DFT results

formula	space group	system	method	remark	net magnetization [μB per atom]	experiment
Li2CoCl4	Cmmm	+1.5% uniaxial strain along [010]	r2SCANh	-	0.43	unstrained Li2CoCl4 (Cmmm): saturation moment per atom = 0.34 μB (powder, in a saturating field, 2.5 K, SQUID magnetisation at 70 kOe)
cubic Sr2TiMnO6	Fm-3m	biaxial ε∥ = -1.2%, (001) plane	LDA	-	0.30	-
monoclinic Ag6MnFe2O6	C2/c	-	PBE+U	-	0.00	-
tetragonal CsK2MnF5	P4/mbm	-	PBE+U	-	0.56	-
cubic Fe7Ni	Im-3m	under uniaxial strain of +1.5% in the [110] direction	PBE	-	2.27	-
MgCoO2	Cm	+1% biaxial strain in the (100) plane	r2SCAN+rVV10	-	0.00	-
rhombohedral Co3Sn2	R-3m	-	PBEsol	-	0.25	-
monoclinic copper diselenite (CuSe2O5)	C2/c	biaxial ε∥ = +0.75%, (010) plane	rev-vdW-DF2	not the ground state	0.12	-
LaCo5	P6/mmm	on the lattice of LaPt5	AM05	-	1.28	unstrained LaCo5 (CaCu5 type, P6/mmm): saturation moment per atom = 1.18 μB (4.2 K)
MnFe2Ni9	P4/mmm	-	AM05	-	1.19	-
rhombohedral Mn6WO12	R-3	-	PBE+U	-	1.26	-
rhombohedral LiSr3IrO6	R-3c	biaxial ε∥ = +1%, (0001) plane	PBEsol	-	0.18	-
orthorhombic ZrTi2TaVN5	Imm2	under uniaxial strain of -4.5% in the [001] direction	PBE	-	0.13	-
hexagonal Ag8CrO6	P63cm	-	PBE+U	-	0.10	-
orthorhombic NiCu3	Cmme	-	WC	-	0.06	-
FeNi	Pm-3m	-	PBEsol	-	1.74	FeNi (alloy, Fm-3m): saturation moment per atom = 1.64 μB (magnetic induction)
tetragonal BiVO3	P4mm	-	PBEsol	-	0.37	-
Cu2CdSnO4	P-3m1	+1.5% biaxial strain in the (0001) plane	r²SCAN	-	0.07	-
tetragonal dinickel silicide (Ni2Si)	I4/mmm	lattice fixed to that of Pt2Si	r²SCAN	-	0.00	-
CrTi6C4Al	P-6m2	-	PBEsol	-	0.18	-
monoclinic VCuI2F	P2/m	-	r²SCAN	-	0.60	-
orthorhombic MoSnO4	Pmn21	-	PBEsol	-	0.33	-
tetragonal VFe3N	P4/mmm	biaxial ε∥ = -1%, (110) plane	LDA	-	0.53	-
tetragonal Cs4LiFeBr8	P4/mmm	biaxial ε∥ = +4.5%, (001) plane	PBEsol	-	0.21	-